We ran MACE-MPA-0 (machine-learned potential) on Sc$_{3}$InAl$_{2}$N$_{6}$ (space group Cm) and found that its V/N is 13.4 Å³/atom. When Ta$_{2}$Mo (space group P4/mmm) is calculated with HSE06, the V/N is 17.1 Å³/atom. When Rb2IBrF2 (space group Cmcm) is calculated with r2SCAN, the V/N is 28.4 Å³/atom. We ran r2SCAN on Cs$_{2}$TlVSe$_{4}$ (space group I$\bar{4}$2m) and found that its V/N is 36.0 Å³/atom. We ran PBEsol on BaVF$_{6}$ (space group R$\bar{3}$m) and found that its V/N is 13.9 Å³/atom. When MoNi$_{2}$Si$_{3}$ (space group R3m) is calculated with PBEsol, the V/N is 13.5 Å³/atom. We ran PBEsol on YInAl$_{2}$ (space group P4/mmm) and found that its V/N is 20.4 Å³/atom. We ran r2SCAN+rVV10 on SnSeO$_{5}$ (space group C2/c) and found that its V/N is 14.0 Å³/atom. We ran r2SCAN on InBi (space group P2/m) and found that its V/N is 29.9 Å³/atom. As measured, InBi (P4/nmm) has a volume of 29.88 Å³/atom (diffraction). When Au$_{3}$Al (space group Fmmm) is calculated with optPBE-vdW, the V/N is 17.5 Å³/atom. When ZrRh (space group Cmcm) is calculated with r2SCAN, the V/N is 18.1 Å³/atom. Experiment gives ZrRh (Pm-3m) a volume of 17.89 Å³/atom (diffraction). When V2O5 (space group C2/m) is calculated with PET-MAD-S 1.6+D3(BJ) (machine-learned potential), the V/N is 12.5 Å³/atom. As measured, V2O5 (C2/m) has a volume of 12.42 Å³/atom (diffraction). We ran SCAN+rVV10 on WC-type RuB and found that its V/N is 9.9 Å³/atom. We ran TM on U$_{3}$WN$_{8}$ (space group Pm$\bar{3}$m) and found that its V/N is 11.4 Å³/atom. We ran LDA on Rb$_{2}$LiCrI$_{6}$ (space group P$\bar{3}$m1) and found that its V/N is 34.2 Å³/atom. We ran PET-OMat-S (machine-learned potential) on Zr$_{2}$InAl (space group I$\bar{4}$m2) and found that its V/N is 21.2 Å³/atom. We ran r2SCAN on Y5Sn3 (space group I4/mcm) and found that its V/N is 28.2 Å³/atom. In experiments on Y5Sn3 (P63/mcm), the volume is 28.03 Å³/atom (diffraction). We ran EAM (force field) on Ti$_{6}$CoCu (space group I4/mmm) and found that its V/N is 16.1 Å³/atom. When Ca$_{4}$IrZn (space group C2/c) is calculated with LDA, the V/N is 25.9 Å³/atom. When Pb$_{4}$Cd$_{2}$Te$_{3}$Se$_{3}$ (space group C2) is calculated with HSE06, the V/N is 30.5 Å³/atom. When Nb4Mo3Ni (space group Pmmm) is calculated with PBEsol, the V/N is 15.8 Å³/atom. When BaSrRhH5 (space group Imm2) is calculated with r2SCAN, the V/N is 15.0 Å³/atom. When CdHgS$_{2}$ (space group I$\bar{4}$2d) is calculated with r2SCAN, the V/N is 25.7 Å³/atom. We ran mBEEF on Li$_{2}$TlICl$_{2}$ (space group I$\bar{4}$2m) and found that its V/N is 27.6 Å³/atom. We ran r2SCAN+D3(BJ) on Au$_{2}$AlGaS$_{4}$ (space group I222) and found that its V/N is 21.3 Å³/atom. When AuAlSe$_{2}$ (space group I$\bar{4}$2d) is calculated with r2SCAN, the V/N is 24.2 Å³/atom. We ran HSE06+D3(BJ) on 1T-NbS$_{2}$ and found that its V/N is 17.8 Å³/atom. When Ca3PClBr2 (space group P4/mmm) is calculated with PET-OMAD-S (machine-learned potential), the V/N is 27.1 Å³/atom. When BaSrCa$_{2}$Zn$_{2}$N$_{4}$ (space group Amm2) is calculated with LDA, the V/N is 17.5 Å³/atom. We ran r2SCAN on BaLaTe$_{2}$ (space group R$\bar{3}$m) and found that its V/N is 38.3 Å³/atom. When V8N (space group P42/mnm) is calculated with GAM, the V/N is 12.6 Å³/atom. When Cd$_{4}$ZnHg$_{3}$Se$_{4}$Te$_{4}$ (space group Cm) is calculated with MACE-MPA-0+D3(BJ) (machine-learned potential), the V/N is 31.4 Å³/atom.